Simulation summary

HSE06 hybrid DFT run on LuOF [R-3m] finished: theoretical E_gap = 6.30 eV
r2SCAN+rVV10 run on LaSbTe [Pnma] finished: theoretical E_gap = 0.33 eV
r2SCAN+D4 run on SbBO2F2 [P4bm] finished: theoretical E_gap = 2.86 eV
r2SCANh run on IrAlIn₂S₆ [R3] finished: theoretical E_gap = 2.33 eV
r2SCAN+U run on Mn₂Mg₅O₈ [Immm] finished: theoretical E_gap = 1.16 eV
r2SCAN meta-GGA run on SnY₃ [I-4] finished: theoretical E_gap = 0.00 eV
HSE06+D3 run on HfBaSe₃ [P6₃/mmc] finished: theoretical E_gap = 0.00 eV
HSE06 hybrid DFT run on TiCs₂S₄ [C2/c] finished: theoretical E_gap = 2.30 eV
DFT (PBE) run on L10 IrTa finished: theoretical E_gap = 0.00 eV
GW (G0W0@HSE06) run on K2VAsO5 [Pm], start: HSE06 finished: theoretical E_gap = 4.31 eV
HSE06 hybrid DFT run on SbB₃S₆ [Cc] finished: theoretical E_gap = 3.16 eV
r2SCAN+rVV10 run on SnAu₂Tl₂S₄ [Ibam] finished: theoretical E_gap = 1.26 eV
PBE0 run on Tl₂SbF₅ [Cm] finished: theoretical E_gap = 4.96 eV
HSE06+D3 run on PdCl₂ [C2/c] finished: theoretical E_gap = 2.37 eV
HSE06 hybrid DFT run on CsAgZrTe3 [Cmcm] finished: theoretical E_gap = 0.25 eV
r2SCAN+rVV10 run on LiC₃I [P3] finished: theoretical E_gap = 0.18 eV
HSE06 hybrid DFT run on Bi₂PdNaCs [Cmcm] finished: theoretical E_gap = 0.69 eV
r2SCANh run on Ra2ZrTiO6 [Pmm2] finished: theoretical E_gap = 3.67 eV
r2SCAN+rVV10 run on LiCrVTe3 [R3c] finished: theoretical E_gap = 0.00 eV
HSE06 hybrid DFT run on InLuO₃ [R3c] finished: theoretical E_gap = 4.07 eV
r2SCANh run on AlGaCdS₄ [I-4] finished: theoretical E_gap = 3.63 eV
r2SCAN+rVV10 run on InBa₂Br₅ [I4/mcm] finished: theoretical E_gap = 3.51 eV
r2SCAN+rVV10 run on RhY₃Te₄ [Amm2] finished: theoretical E_gap = 0.13 eV
r2SCAN meta-GGA run on Li2LaLuSn2 [P-3m1] finished: theoretical E_gap = 0.00 eV
r2SCAN+D3 run on La3EuO4Cl4 [P4mm] finished: theoretical E_gap = 0.54 eV
r2SCAN+U run on RhCrSr₂O₆ [Cmc2₁] finished: theoretical E_gap = 0.00 eV
r2SCAN+rVV10 run on BeKH₃ [P2₁2₁2₁] finished: theoretical E_gap = 4.83 eV
r2SCAN meta-GGA run on Sn₂Pt₂Th [P2₁/m] finished: theoretical E_gap = 0.00 eV
HSE06 hybrid DFT run on BiSn₂K₂Sb [P3m1] finished: theoretical E_gap = 0.31 eV
HSE06 hybrid DFT run on U₃BaCs₄O₁₂ [Im-3m] finished: theoretical E_gap = 3.64 eV
HSE06 hybrid DFT run on Al5C3N [P63/mmc] finished: theoretical E_gap = 2.31 eV [measured: Al5C3N (alloy, P63/mmc): band gap 2.2 eV]
HSE06 hybrid DFT run on V₂Sr₃Li₄N₆ [C2/m] finished: theoretical E_gap = 0.87 eV